rhombohedral Cr1 Cu1 F6 in R-3, rhombohedral by r²SCAN+U -> in-plane (ab) hole effective mass 3.4 m₀, m*h,∥c 2.6 m₀
tetragonal Ag1 Al4 Ga1 S8 in P-42m, tetragonal by HSE -> computed min. direct gap 3.24 eV, computed fundamental gap including spin–orbit effects 2.99 eV
tetragonal Al8 Fe4 Hf1 in I4/mmm, tetragonal by r²SCAN -> logarithmic derivative of the magnetic moment with respect to volume 1.72, bulk modulus B 131 GPa
rhombohedral Ag2 Br6 Hg1 Pb1 in R3, rhombohedral by r²SCAN+rVV10 -> effective mass of electrons in the (001) plane 1.4 m₀, conduction-band effective mass along c 1.2 m₀
triclinic B1 F6 Na1 Sn1 in P1, triclinic by r²SCAN shifted to the HSE06 gap -> refractive index n for 589 nm light polarised at 51° to the c axis 1.53, refractive index n for 589 nm light polarised at 45° to the c axis 1.56, refractive index at 589 nm in a direction 34° from the a axis 1.57
tetragonal Sb5 Zr3 in P-4n2, tetragonal, Sb-121 Moessbauer spectrometry by r²SCAN -> site-averaged isomer shift δIS (rel. to InSb) -0.17 mm/s
orthorhombic Ba3 N1 P1 in Pmc21, orthorhombic by r²SCAN+rVV10 -> b-axis hole effective mass 1.5 m₀, hole effective mass along a 1.8 m₀, m*h,∥c 2.8 m₀
C18H14N4 in P-1 by r²SCAN+rVV10 -> atomic volume 9.5 Å3/atom [measured: volume = 9.94 Å³/atom (100 K, diffraction)]